Computed values

compound, space group, case, method, remark, result, experiment
orthoferrite TmFeO3, -, -, r²SCAN+rVV10, 4f moments left out, site-resolved spin magnetic moment of Fe 3.79 μ_B, -
spinel FeCr2S4, "Fd-3m, #227", -, PBE, -, site-resolved spin magnetic moment of Fe 2.93 μ_B; site-resolved spin magnetic moment of Cr 2.54 μ_B, "ordered moment 4.2 μB (for Fe, at 4.2 K, by neutron diffraction, on a powder), ordered moment 2.9 μB (for Cr, 4.2 K, neutron powder diffraction)"
L10 FePt, P4/mmm, -, PBE0, -, site-resolved spin magnetic moment of Fe 3.52 μ_B; site-resolved spin magnetic moment of Pt 0.00 μ_B, "ordered moment 2.8 μB (for Fe, by neutron diffraction, on a bulk sample)"
Fe2GeO4, Fd-3m, -, HSE06+D3, D3 may have made this false, site-resolved spin magnetic moment of Fe 3.48 μ_B, "ordered moment 3 μB (for Fe, give or take 0.1, in a non-coplanar order with six propagation vectors, by neutron diffraction, on a single crystal)"
orthoferrite SmFeO3, "Pnma, #62", -, r²SCAN0, 4f moments left out, site-resolved spin magnetic moment of Fe 4.05 μ_B, "ordered moment 3.692 μB (single crystal, for Fe, single-crystal neutron diffraction at 300 K)"
kagome Fe3Sn2, R-3m, -, PBE0, -, site-resolved spin magnetic moment of Fe 3.02 μ_B, "ordered moment 2.1 μB (single crystal, for Fe, 5 K, saturation magnetization per Fe)"
rutile FeF2, -, -, r²SCAN, -, site-resolved spin magnetic moment of Fe 3.39 μ_B, "ordered moment 4.05 μB (rutile, powder, for Fe, neutron diffraction)"
beta-FeSi2, -, -, r²SCAN0, -, site-resolved spin magnetic moment of Fe 1.37 μ_B, -
Fe7C3, "Pnma, #62", -, r²SCAN, -, site-resolved spin magnetic moment of Fe 2.44 μ_B, -
FeCr2O4, Fd-3m, -, r²SCAN, -, site-resolved spin magnetic moment of Fe 3.24 μ_B; site-resolved spin magnetic moment of Cr 2.42 μ_B, -
Ba2BiFeS5, Pnma, -, r²SCAN, -, site-resolved spin magnetic moment of Fe 3.49 μ_B, "ordered moment 3.78 μB (orthorhombic Pnma, for Fe, neutron powder diffraction)"
Y3Fe5O12, Ia-3d, -, BEEF-vdW, -, site-resolved spin magnetic moment of Fe 3.65 μ_B, "ordered moment 3.75 μB (garnet, for Fe, octahedral (a) site, polarized neutron diffraction)"
chalcopyrite AgFeSe2, -, -, B3LYP, -, site-resolved spin magnetic moment of Fe 3.64 μ_B, -
Fe2MnSi, "Fm-3m, #225", -, BLYP, -, site-resolved spin magnetic moment of Fe 0.62 μ_B; site-resolved spin magnetic moment of Mn 2.50 μ_B, "ordered moment 2.3 μB (L2_1 full Heusler, for Mn, neutron diffraction)"
NdFeO3, "Pnma, #62", cell and ions relaxed in r2SCAN+U, PBEsol with its own U and V, 4f moments left out, site-resolved spin magnetic moment of Fe 3.89 μ_B, "ordered moment 4.57 μB (for Fe, 43 K, neutron powder diffraction)"
marcasite-type FeSe2, Pnnm, -, OFR2, -, site-resolved spin magnetic moment of Fe 0.00 μ_B, -
L12 FePt3, "Pm-3m, #221", -, revPBE+D3, -, site-resolved spin magnetic moment of Fe 3.27 μ_B; site-resolved spin magnetic moment of Pt 0.00 μ_B, "ordered moment 3.3 μB (for Fe, neutron diffraction)"
spinel CdFe2O4, -, -, B3LYP, -, site-resolved spin magnetic moment of Fe 4.00 μ_B, -
marcasite FeTe2, Pnnm, -, r²SCAN0, -, site-resolved spin magnetic moment of Fe 2.58 μ_B, -
FeSiO3 orthopyroxene, -, -, r²SCAN+rVV10, -, site-resolved spin magnetic moment of Fe 3.46 μ_B, -
BaFe12O19, P63/mmc, -, r²SCAN, -, site-resolved spin magnetic moment of Fe 3.82 μ_B; site-resolved spin magnetic moment of O 0.42 μ_B, "ordered moment 4.27 μB (single crystal, for Fe, 4 K, single-crystal neutron diffraction)"
CuFeS2, I-42d, -, optB88-vdW, -, site-resolved spin magnetic moment of Fe 2.91 μ_B, "ordered moment 3.23 μB (chalcopyrite, tetragonal, for Fe, 300 K, powder neutron diffraction)"
double perovskite Cs2NaFeCl6, "Fm-3m, #225", -, LDA, -, site-resolved spin magnetic moment of Fe 3.74 μ_B, "ordered moment 3.4 μB (for Fe, 1.5 K, neutron powder diffraction)"
LiFePO4, "Pnma, #62", -, r²SCAN, -, site-resolved spin magnetic moment of Fe 3.39 μ_B, "ordered moment 3.8 μB (olivine, for Fe, neutron diffraction)"